Calculated properties

B1 LiCl ((001) in-plane biaxial strain of +1.2%) was studied in PET-OMat-S (machine-learned potential), where its energy relative to the unstrained cell equals 0.783 meV/atom and its mean in-plane stress, positive in tension equals 0.597 GPa.
Within DFT-r2SCAN, breithauptite (NiSb) (P63/mmc) is found to have an elastic Debye temperature of 332.8 K.
Within rev-vdW-DF2, ScCuS2 (P3m1) (uniaxial strain ∥ [0001]: +0.8%) is found to have a hole mass (harmonic mean over directions) of 0.483 m_e, an energy relative to the unstrained cell of 0.424 meV/atom and a uniaxial stress, positive in tension of 0.995 GPa.
Within DFT (LDA), ordered Al0.25Ga0.75P (P-43m) (remark: doubtful: it includes the strain energy of another functional's geometry) is found to have an energy of mixing from GaP and AlP in the F-43m structure of 3.047 meV/atom.
Within DFT (LDA), NiCuAl (P3m1) is found to have a volume of 11.6 Å³ per atom.
Within DFT-PBEsol, BaPbSe2 (P4/mmm) (remark: doubtful: the cell and its end members may not have kept one structure) is found to have an energy of mixing from BaSe and PbSe in the Fm-3m structure of 33.67 meV/atom.
MgGeN2 (R-3m) was studied in PET-MAD-S 1.6 (machine-learned potential), where its lowest optical phonon at the zone centre (negative if imaginary) equals 223.6 cm⁻¹, its mean lattice thermal conductivity at 300 K equals 20.53 W/(m K), its lattice thermal conductivity across the c axis at 300 K equals 22.28 W/(m K), its lattice thermal conductivity along the c axis at 300 K equals 17.03 W/(m K) and its mean lattice thermal conductivity at 300 K with a single isotope of each element equals 21.71 W/(m K).
Within DFT-PBEsol, AgAl6 (R-3) is found to have a density of states within about 0.2 eV of the Fermi level of 0.360 states/eV per atom.
Nb (Im-3m) was studied in DFT-PBEsol, where its density of states within about 0.4 eV of the Fermi level equals 1.349 states/eV per atom, its Drude plasma energy (mean over directions) equals 9.417 eV and its resistivity times mean free path, ρλ (mean over directions) equals 3.841 10⁻¹⁶ Ω m². In the lab, it shows a plasma energy of 7.91 eV (from infrared Drude fit, optical) and a product of resistivity and mean free path of 3.7 10⁻¹⁶ Ω m² (the empirical constant of Goodman and Kuhn).
Within DFT-PBEsol, hexagonal ReB2 (P63/mmc) is found to have a volume of 9.0 Å³ per atom. In the lab, it shows a volume of 9.08 Å³/atom (diffraction).
Within DFT-r2SCAN, cubic BAs (F-43m) ((001) in-plane biaxial strain of -1.5%) is found to have a mean electron mass of 0.28 electron masses.
Within DFT-PBEsol, TiHfCO (P4/mmm) is found to have an energy of formation of -1.73 eV per atom.